First-principles data

Q: What does MACE-MPA-0 (machine-learned potential) give for TaKO3 (space group Pm-3m) ((110)-plane biaxial strain: +2%)?
A: The average volume per atom is 13.5 Å^3/atom.
Measurements on unstrained TaKO3 (Pm-3m) find a volume of 12.69 Å³/atom (298 K, diffraction).

Q: What does PET-OMAD-S (machine-learned potential) give for ordered Cd0.2Hg0.8S0.4Se0.6 (space group Imm2)?
A: The average volume per atom is 27.2 Å^3/atom.

Task: estimate the LDA result for CuNiCo2 (space group P4mm).
Answer: average volume per atom 10.2 Å^3/atom

Task: estimate the PET-OMat-S (machine-learned potential) result for Rh3Mn2In (space group P4/mmm).
Answer: average volume per atom 15.0 Å^3/atom

Task: estimate the EAM (force field) result for NiPd3PtFe5 (space group P4mm) ((100)-plane biaxial strain: -0.5%).
Answer: average volume per atom 12.8 Å^3/atom

Q: What does PET-MAD-S 1.6 (machine-learned potential) give for Pt3V2 (space group Immm)?
A: The average volume per atom is 14.3 Å^3/atom.

Task: estimate the HSE06+D3(BJ) result for C8H8O2Te2 (space group P-1) (at 6 GPa).
Answer: average volume per atom 8.9 Å^3/atom

Q: What does r²SCAN give for W2Si (space group P-31m) ((0001)-plane biaxial strain: -2%)?
A: The average volume per atom is 17.5 Å^3/atom.